Compound, Space group, Case, Method, Remark, Result, experiment
Pb4S2TeSe, Fmm2, -, HSE06 hybrid DFT, doubtful: it includes the strain energy of another functional's geometry, energy of mixing from Pb2STe and Pb2SSe in the Pmm2 structure -4.643 meV/atom, -
AlIn5As6, P3m1, "neutral vacancy on the As sublattice (site 3 of 6), 36-atom cell, from the pure elements", DFT (PBE), doubtful: it includes the strain energy of another functional's geometry, formation energy 3.25 eV, -
In2Ca, P63/mmc, "Ga-on-In substitution, under -2.4% of biaxial strain in the (0001) plane, 25% Ga", WC, -, density of states within about 0.4 eV of the Fermi level 0.179 states/eV per atom, -
(11-20)-oriented ordered In0.5Al0.5Bi surface, R-3m, 6.4 Å film, DFT (PBE), -, density of states within about 0.2 eV of the Fermi level 0.760 states/eV per atom, -
(100)-oriented ordered Zr0.5Ti0.5O2 surface, I-4m2, 7.8 Å film, r2SCAN+D3(BJ), -, electron affinity 3.61 eV, -
WS3, P4/ncc, -, HSE06@PBE, -, calculated band gap 1.39 eV, -
(10-11)-oriented GaInO3 surface, R-3, 8.6 Å film, PBE+D3(BJ), -, surface energy 1.85 J/m², -
(11-20)-oriented Al2InP2As surface, P3m1, 8.0 Å film, DFT (PBEsol), -, surface energy 0.71 J/m², -
MnRuP2, P21/m, "(001) surface, 18.0 Å film", DFT (PBE), doubtful: it includes the strain energy of another functional's geometry, surface energy 2.04 J/m², -
zinc-blende SnC, -, -, PW91, -, volume 16.6 Å³ per atom, -
Hf2SSeTe2, Cm, "isolated sheet, 1 layer", PBE+D3(BJ), -, cleavage energy 0.43 J/m², -
Co3PtPd2O6, -, "(100)-oriented film, about 13 Å thick (on the ordered crystal's own axes), with Se for the outermost O", DFT-LDA, -, mean distance to the nearest neighbour 1.915 Å; height between the outermost atoms 13.61 Å; distance from a replaced site to the nearest atom of the rest of the film 2.221 Å, -
ScGa2AlN4, P-42m, "neutral Al vacancy, 32-atom cell", DFT (PBE), -, mean outward shift of the defect site's first shell of neighbours 0.330 Å; largest shift of a host atom 0.349 Å, -
fluorite-type CoSi2, Fm-3m, "(111) surface, 12.4 Å film", MACE-MPA-0 (machine-learned potential), -, surface energy 1.51 J/m², -
Ni4Fe3, R3m, "Mo-on-Fe substitution (site 2 of 3), 16.7% Mo", DFT (PBE), -, density of states within about 0.4 eV of the Fermi level 1.208 states/eV per atom; spin polarisation near the Fermi level -47.72 %; net spin moment of the cell 17.21 μB; largest spin moment on one atom 2.618 μB, -
(010)-oriented ordered Sn0.5Si0.5O2 surface, Cmmm, 12.9 Å film, HSE06@PBE, -, electron affinity 5.35 eV, -
AuAgNa2TeSe, Pmm2, -, r2SCAN meta-GGA, -, energy of mixing from Na2Ag2TeSe and Na2Au2TeSe in the P4mm structure -8.815 meV/atom, -
(010)-oriented SnSi2 surface, Imm2, "12.4 Å film, hydrogen-capped", HSE06@PBE, -, electron affinity 3.59 eV, -
VTaNa2O6, R3, -, DFT-LDA, -, volume 10.8 Å³ per atom, -
Bi2SnMg, R3m, -, AM05, -, density of states within about 0.2 eV of the Fermi level 0.208 states/eV per atom; mean Fermi velocity 4.019 10⁵ m/s, -
(100)-oriented ThCr2Si2-type Ir2YSi2 surface, -, 12.0 Å film, r2SCAN meta-GGA, -, work function 4.46 eV, -
(11-20)-oriented WC-type NbN surface, P-6m2, 5.9 Å film, DFT (PBE), -, mean distance to the nearest neighbour 2.115 Å; distance between the film's outermost nuclei 4.224 Å; shortest distance between two atoms 2.053 Å, -
wurtzite AlAs, P63mc, -, DFT (PBEsol), -, calculated smallest direct gap 1.700 eV, "AlAs (zincblende, F-43m): smallest direct gap 3.03 eV (300 K, excitonic gap, high impurity content, photoluminescence)"
LuLa2Cs3S6, C2/m, -, PET-OMat-S (machine-learned potential), -, formation energy -1.86 eV per atom, -
Ga2In2Se3Te, Pm, -, HSE06@PBE, -, calculated band gap 0.87 eV, -
(010)-oriented NbTaTiC3 surface, Imm2, 8.8 Å film, DFT (PBEsol), -, work function 3.75 eV, -
GaIn3Se3S, P3m1, "Si-on-Ga substitution, 1 in 4", PBE+D3(BJ), -, substitution energy 1.61 eV, -
rock-salt CsBr, -, -, DFT (PBEsol), -, calculated smallest direct gap 4.328 eV, CsBr (Pm-3m): band gap 7.3 eV
ordered Hf0.5Zr0.5Cl4, P2, -, HSEsol, -, calculated band gap 4.83 eV, -
hexagonal diamond (C), -, "(10-11) surface, 16.4 Å film, hydrogen-capped", HSE06@PBE, -, electron affinity 0.72 eV, -
(110)-oriented VTiSi4 surface, F222, 8.1 Å film, DFT (PBE), -, density of states within about 0.2 eV of the Fermi level 0.641 states/eV per atom, -
tetrataenite (FeNi), -, "(110) surface, 3.6 Å film", DFT (PBEsol), -, magnetic moment 1.83 μB per atom, -